PET-OMat corrected by r²SCAN, by classical dynamics at 300 K gives Ti2VO5 in C2/c a linear expansion coefficient α at 300 K from MD with a DFT-corrected force field of 8.2 ppm/°C.
HSE06 predicts that RuMgLaBaO6 in #82 has a calculated min. direct gap of 2.58 eV.
HSE06 gives Ruddlesden-Popper ZrBa2S4 a calculated min. direct gap of 1.56 eV.
r2SCAN predicts that ZrTi2C3 in P-3m1 has a ρ of 5.55 g cm⁻³, a decomposition energy (negative if stable) of 61 meV per atom, a cohesive energy (E_coh) of 7.24 eV per atom and a total density of states (TDOS) at E_F of 0.13 per eV per atom.
r2SCAN gives Sr2Fe(CN)2 in Ibam a calculated energy band gap of 0.92 eV.
HSE06 predicts that SrCaC2O6 in #26 has a calculated energy band gap of 6.35 eV.
derived from diffusion Monte Carlo on cohesion (with LDA's fixed nodes) and from the RPA on formation and cohesion (on r²SCAN's orbitals) gives C5H11PN2F4 in #2 a RPA underbinding in the cohesive energy of 0.23 eV per atom.
HSE06 gives As8S3 in R32 a calculated min. direct gap of 2.56 eV.
r2SCAN predicts that Fe3Zr2Si(10-12) surface in #194 has a surface energy γ of 2.38 J m-2.
HSE06 gives ScGaO3 in Pm-3m a calculated min. direct gap of 3.55 eV, a ρ of 5.19 g cm⁻³ and a decomposition energy (negative if stable) of 719 meV per atom.
evGW0 gives zircon-type ZrSiO4 a calculated energy band gap of 7.65 eV. Measurements on it find a band gap of 6.5 eV (body-centred tetragonal, approximate experimental value).
the RPA on the volume (on r²SCAN's orbitals) predicts that NiTaH3 in #63 has a RPA equilibrium volume of 7.09 A^3/atom.
r2SCAN predicts that Al2Co3Fe(0001) surface in #164 has a surface energy γ of 2.53 J m-2.
r2SCAN predicts that Ag4Bi2O5 in Pnna has an atomic volume of 16.5 A^3/atom. In the lab, it shows a volume of 16.22 Å³/atom (diffraction).
r2SCAN predicts that In3Mn(212) surface in #136 has a surface energy γ of 0.67 J m-2.
r2SCAN predicts that ZnHf(210) surface in #221 has a work function Φ of 4.07 eV.